Calculated properties

WC run on TaNbC (space group Fmmm) finished: V/N = 13 Å^3/atom
HSE06 run on Ga2BiLaO6 (space group R3) finished: V/N = 12 Å^3/atom
r²SCAN run on In3Al3Fe4Mn2 (space group I4/mmm) finished: V/N = 15 Å^3/atom
PBEsol run on WO3 (space group P-42_1m), -0.75% equibiaxial strain in (100) finished: V/N = 14 Å^3/atom [measured: unstrained WO3 (P21/c): volume = 13.24 Å³/atom (diffraction)]